DFT results

Formula & Symmetry & Case & Functional & Remark & Result & experiment \\
\hline
Ga$_5$BAsSb$_5$ & Pmm2, no. 25 & - & PBEsol & - & density 5.624 g/cm^3; mean nearest-neighbour distance 2.533 Å; a-axis length 4.149 Å; unit cell dimension b 4.169 Å; unit-cell edge length c 17.81 Å; average nearest-neighbor distance at the 4-coordinate B site 2.355 Å & - \\
Ba$_2$RuTaO$_6$ & Fm-3m, no. 225 & - & TPSS & - & magnetization M 0.10 μB per atom & - \\
In$_2$Ga$_2$AlN$_5$ & C222, no. 21 & - & r²SCAN & doubtful: it includes the strain energy of another functional's geometry & ΔE vs. Imm2 order -0.674 meV atom⁻¹ & - \\
ordered Si$_{0.5}$Ge$_{0.5}$ & R-3m, no. 166 & +2% biaxial strain in the (0001) plane, other dimensions held & SevenNet-l3i5 (machine-learned potential) & - & E$_{strain}$ 10.24 meV atom⁻¹; mean in-plane stress σ$_∥$ (positive = tensile) 3.562 GPa & - \\
Ta$_3$NiSi$_4$ & Pm, no. 6 & -3% biaxial strain in the (001) plane & PBEsol & - & atomic volume 14.3 Å3/atom & - \\
TbFe4B & #191 & - & PBE & - & enthalpy of formation -0.23 eV per atom & - \\
RbTl$_2$Bi & Fm-3m, no. 225 & - & PBE & - & lowest q = 0 optical phonon frequency ν$_{opt}$ (minus sign if imaginary) 50.39 cm⁻¹ & - \\
Sc$_4$HfZrO$_{10}$ & Amm2, no. 38 & - & MACE-MPA-0+D3(BJ) (machine-learned potential) & - & enthalpy of formation -3.73 eV per atom & - \\
Pb$_3$NiTe$_4$ & R3m, no. 160 & - & rev-vdW-DF2 & - & density 7.947 g/cm^3; mean nearest-neighbour distance 2.906 Å; a-axis length 4.208 Å; unit-cell edge length c 48.68 Å; average nearest-neighbor distance at the 6-coordinate Pb site 3.256 Å & - \\
LaIrSi$_3$ & I4mm, no. 107 & - & PBE & - & a-axis length 4.299 Å; unit-cell edge length c 9.891 Å; density 7.547 g/cm^3; mean nearest-neighbour distance 2.550 Å & a = 4.278, c = 9.83 Å (diffraction) \\
PbHfO$_2$S & P4/mmm, no. 123 & at 9 GPa & PET-OMat-S (machine-learned potential) & without LO-TO splitting & maximum zone-center phonon frequency (no LO-TO splitting) 549 cm⁻¹ & - \\
NaBaTiBiO6 & F-43m & at 12 GPa & GLLB-SC & - & m$_e$* 0.40 m_0 & - \\
Sr$_2$HfSnO$_6$ & C2/m, no. 12 & at 8 GPa & PBEsol & - & a-axis length 9.769 Å; unit cell dimension b 5.643 Å; unit-cell edge length c 5.701 Å; density 7.391 g/cm^3; mean nearest-neighbour distance 2.117 Å; shortest O nearest-neighbour distance 2.034 Å & - \\
Ga$_2$Al$_3$P$_2$As$_3$ & Imm2, no. 44 & -3% biaxial strain in the (100) plane & PET-OMAD-S+D3(BJ) (machine-learned potential) & - & E$_{strain}$ 18.21 meV atom⁻¹; mean in-plane stress σ$_∥$ (positive = tensile) -4.681 GPa & - \\
NbSiC$_2$ & P6$_3$mc, no. 186 & on the lattice of TiSiC2 & PBE & - & mean nearest-neighbour distance 1.928 Å; average nearest-neighbor distance at the 4-coordinate Nb site 2.050 Å & - \\
Sc$_3$LaC & Pm-3m, no. 221 & - & LDA & without LO-TO splitting & maximum zone-center phonon frequency (no LO-TO splitting) 397 cm⁻¹ & - \\
GaAlN2 & P3m1 & +0.5% biaxial strain in the (10-10) plane & LDA & - & atomic volume 10.8 Å3/atom & - \\
RbO$_4$Cl & F-43m, no. 216 & - & GW (G₀W₀@PBE) & - & calculated minimum vertical band gap 8.444 eV & - \\
Ba$_2$ZrSnO$_6$ & P4/mmm, no. 123 & -1.5% uniaxial strain along [001] & LDA & doubtful & directional harmonic mean hole mass ⟨1/m$_h$*⟩⁻¹ 1.111 m_0 & - \\
SbAgSn$_2$Al$_2$ & P-6m2, no. 187 & - & PET-OMat-S (machine-learned potential) & - & atomic volume 23.2 Å3/atom & - \\
BVC$_2$ & R3m, no. 160 & - & MACE-MPA-0 (machine-learned potential) & without LO-TO splitting & maximum zone-center phonon frequency (no LO-TO splitting) 624 cm⁻¹ & - \\
ordered In$_{0.25}$Ga$_{0.75}$S & P3m1, no. 156 & on the lattice of InGa3Se4 & SCAN & - & calculated energy gap 1.05 eV & - \\
LaY$_2$LuO$_6$ & Cm, no. 8 & - & MACE-MPA-0 (machine-learned potential) & without LO-TO splitting & maximum zone-center phonon frequency (no LO-TO splitting) 562 cm⁻¹ & - \\
sodium oxide (Na$_2$O) & Pn-3m, no. 224 & - & r²SCAN & - & calculated minimum vertical band gap 1.032 eV & - \\
ordered Sc$_{0.5}$In$_{0.5}$N & Pmm2, no. 25 & -1.5% biaxial strain in the (001) plane & PBEsol & - & a-axis length 3.189 Å; unit cell dimension b 4.517 Å; unit-cell edge length c 9.718 Å; density 6.683 g/cm^3; mean nearest-neighbour distance 2.235 Å; shortest N nearest-neighbour distance 2.190 Å & - \\
CdZnGa$_4$O$_8$ & F-43m, no. 216 & +1.2% uniaxial strain along [110] & HSE06@PBE & - & calculated minimum vertical band gap 3.545 eV & - \\
TiTaPt$_2$Si$_4$ & P2/m, no. 10 & - & PBE & - & enthalpy of formation -0.52 eV per atom & - \\
CuAlI$_4$ & - & 2D form & PBE+D3(BJ) & without LO-TO splitting & maximum zone-center phonon frequency (no LO-TO splitting) 302 cm⁻¹ & - \\
Zr$_2$TiWSi$_4$ & Pmm2, no. 25 & - & r²SCAN & - & density 6.581 g/cm^3; mean nearest-neighbour distance 2.581 Å; a-axis length 3.616 Å; unit cell dimension b 7.470 Å; unit-cell edge length c 4.919 Å; average nearest-neighbor distance at the 6-coordinate W site 2.563 Å & - \\
RbMnTiF$_7$ & Cmcm, no. 63 & - & PBE+U & - & a-axis length 6.536 Å; unit cell dimension b 10.94 Å; unit-cell edge length c 8.184 Å & - \\
manganese selenide (MnSe) & P6$_3$/mmc, no. 194 & - & PBEsol & - & bulk modulus B$_0$ 54 GPa & - \\
ordered Ta$_{0.5}$Nb$_{0.5}$P & Imm2, no. 44 & +0.5% biaxial strain in the (010) plane & LDA & without LO-TO splitting & maximum zone-center phonon frequency (no LO-TO splitting) 401 cm⁻¹ & - \\